DFT results

With PBE, we obtain for NbIr3 (Pm-3m) a density of states within about 0.2 eV of the Fermi energy of 0.405 states/eV per atom and an average Fermi velocity of 6.035 10⁵ m/s.
Calculations on In2AuCl3 (P-3m1) (at 3 GPa) with r2SCAN+rVV10+SOC yield a calculated minimum direct energy gap of 1.270 eV.
Calculations on ZnSnO3 (R32) with SevenNet-l3i5 (machine-learned potential) (remark: without LO-TO splitting) yield a highest phonon wavenumber at q = 0 (without LO–TO splitting) of 621 cm-1.
With GW (G0W0 from PBE), we obtain for BN (Fmm2) (+4.5% equibiaxial strain in (010)) a calculated bandgap of 4.6 eV. When unstrained BN (hexagonal, P63/mmc) is measured, the band gap is 5.8 eV (direct).
Calculations on ZrFe6Ge6 (P6/mmm) with LDA yield a density of states within about 0.4 eV of the Fermi energy of 1.027 states/eV per atom, a spin polarisation of the electronic states near the Fermi level of -34.46 % and a largest on-site spin moment of 1.427 Bohr magnetons. Experimentally, ZrFe6Ge6 (P6/mmm) has an ordered moment of 1.96 μB (for Fe, 2 K, powder neutron diffraction).
With r2SCAN+D3(BJ), we obtain for Bi2O2ICl (Pmn21) a calculated bandgap of 2.4 eV. Experimentally, Bi2O2ICl (alloy, P4/nmm) has a band gap of 1.86 eV (optical absorption edge).
With r2SCAN, we obtain for Ru3Cu (P-6m2) (remark: doubtful: it includes the strain energy of another functional's geometry) an E_form of 0.1 eV/atom.
Calculations on Bi2MnAlO6 (Amm2) with PBE (remark: doubtful: it includes the strain energy of another functional's geometry) yield an E_form of -1.7 eV/atom.